Calculated properties

formula  symmetry  theory  least direct gap by QSGW [eV]  lab value
monoclinic ordered Sn0.1Ge0.9  P2_1, no. 4  QSGW  0.52  Sn0.1Ge0.9 (alloy, Fd-3m): smallest direct gap 0.53 eV (film, 59 nm, 82 K, photovoltage spectroscopy)
monoclinic Tl3ScIn2Se6  C2/m, no. 12  QSGW  1.27  -
trigonal KAgGeF6  P312, no. 149  QSGW  9.38  -
cubic calcium boride  Pm-3m, no. 221  QSGW  0.93  band gap 1.0 eV (at X point, approximate, ARPES)